DFT results

The (11-20) surface of SnSi2Ge3 (P3m1) (6.1 Å film, hydrogen-capped) was studied in r2SCAN meta-GGA, where its theoretical band-gap energy equals 1.71 eV.

The (101) facet of Bi2 O2 Se1 (I4/mmm) (3.7 Å slab) was studied in HSEsol, where its theoretical band-gap energy equals 2.36 eV.

The (11-20) facet of Al2 In1 N3 (P3m1) (4.9 Å slab) was studied in HSE06@PBE, where its theoretical band-gap energy equals 1.83 eV.

Within PBE0@PBE, the (001) surface of Ge2Si3 (C2/m) (10.6 Å film, hydrogen-capped) is found to have a theoretical band-gap energy of 2.44 eV.

O5 Ta1 V1 (P21/m) was studied in r²SCANh, where its theoretical band-gap energy equals 2.76 eV.

A sheet of MoSSe (Imm2) (1 layer) was studied in PBE+D3(BJ), where its theoretical band-gap energy equals 1.58 eV. In the lab, MoSSe (P3m1) shows an optical gap of 1.68 eV (film, 1 layer, photoluminescence).

Within DFT (PBEsol), WMoSeS3 (P3m1) is found to have a theoretical band-gap energy of 0.72 eV.

Cd2 Hg1 Mg2 Se4 Te1 (C2) was studied in r2SCAN meta-GGA, where its theoretical band-gap energy equals 1.41 eV.

Within r²SCAN+rVV10, Hf1 Mo2 S8 Zr1 (Pm) is found to have a theoretical band-gap energy of 0.00 eV.

The (10-10) surface of wurtzite AlP (P63mc) (13.4 Å film) was studied in DFT (PBEsol), where its theoretical band-gap energy equals 1.65 eV. In experiments on bulk AlP (F-43m), the band gap is 2.45 eV (300 K, indirect absorption edge).

C2 Hf1 Ti1 (R-3m) was studied in r2SCAN meta-GGA, where its theoretical band-gap energy equals 0.00 eV.

A freestanding sheet of I1 Li1 O4 (I41/a) (layer count 3) was studied in PBEsol+D3, where its theoretical band-gap energy equals 1.45 eV.

A freestanding sheet of Hf1 Se2 was studied in HSE03, where its theoretical band-gap energy equals 1.14 eV.

Br1 Cd1 Cl1 Hg1 P2 Zn2 (Cm) was studied in r2SCAN meta-GGA, where its theoretical band-gap energy equals 1.71 eV.

Within PBE0@PBE, the (010) surface of Si2GeN4 (P21/m) (4.4 Å film) is found to have a theoretical band-gap energy of 2.68 eV.

Within TPSS, Cr1 N6 Ti4 W1 (C2/m) is found to have a theoretical band-gap energy of 0.00 eV.

Within DFT (PBEsol), Au1 Cd1 Mg2 (Fm-3m) is found to have a theoretical band-gap energy of 0.00 eV.

The (001) facet of rock-salt RbCl (Fm-3m) (13.4 Å slab) was studied in HSE06@PBE, where its theoretical band-gap energy equals 6.01 eV. Experiment gives bulk RbCl (Fm-3m) a band gap of 8.29 eV.

Within DFT-LDA, the (101) facet of Ni1 S1 (P42/mmc) (11.4 Å slab) is found to have a theoretical band-gap energy of 0.00 eV. In the lab, bulk Ni1 S1 (hexagonal NiAs-type, low-temperature phase, P63/mmc) shows a band gap of 0.15 eV (single crystal, optical reflectivity).

The (100) facet of Ag2 Se1 (P212121) (4.5 Å slab) was studied in HSEsol, where its theoretical band-gap energy equals 2.08 eV. Measurements on bulk Ag2 Se1 (orthorhombic, P212121) find a band gap of 0.15 eV.

As1 Ga1 In5 P2 Sb3 (Pm) was studied in DFT (PBEsol), where its theoretical band-gap energy equals 0.00 eV.

Within DFT-LDA, the (11-20) facet of Ge2 Si1 Sn1 (P3m1) (8.2 Å film with H-terminated surfaces) is found to have a theoretical band-gap energy of 1.16 eV.

Hf1 O5 Y2 (Cmcm) was studied in HSE06@PBE, where its theoretical band-gap energy equals 5.84 eV.

The (110) surface of NbAs2 (I4/mmm) (9.6 Å film) was studied in DFT (PBEsol), where its theoretical band-gap energy equals 0.00 eV. Experimentally, bulk NbAs2 (C2/m) has a band gap of 0 eV (a metal, no gap).

Within DFT (PBEsol), the (100) facet of K1 Li2 P1 S4 (I-42m) (9.8 Å slab) is found to have a theoretical band-gap energy of 2.56 eV.

Within DFT (PBEsol), Cu3 In1 Y4 (Im-3m) is found to have a theoretical band-gap energy of 0.00 eV.

Cl1 F1 Li2 (P4/mmm) was studied in AM05, where its theoretical band-gap energy equals 6.54 eV.

Within DFT-LDA, Al1 Cu1 (C2/m) is found to have a theoretical band-gap energy of 0.00 eV. Experiment gives Al1 Cu1 (body-centered orthorhombic) a band gap of 0 eV (metallic, no gap).

Within DFT (PBEsol), the (110) facet of thortveitite-type Y2Si2O7 (5.4 Å slab) is found to have a theoretical band-gap energy of 3.76 eV.

LiPd5PtCd (P4/mmm) was studied in DFT (PBE), where its theoretical band-gap energy equals 0.00 eV.

zinc-blende SiGe (F-43m) was studied in HSE06 hybrid DFT, where its theoretical band-gap energy equals 1.13 eV. Experimentally, Si0.5Ge0.5 (alloy, amorphous) has an optical gap of 1.45 eV (film, hydrogenated a-Si,Ge:H, about 50 at.% Ge, glow discharge, Tauc plot).

Within HSE06@PBE, the (110) facet of Ca1 Sr1 Te2 (P4/mmm) (16.2 Å slab) is found to have a theoretical band-gap energy of 2.62 eV.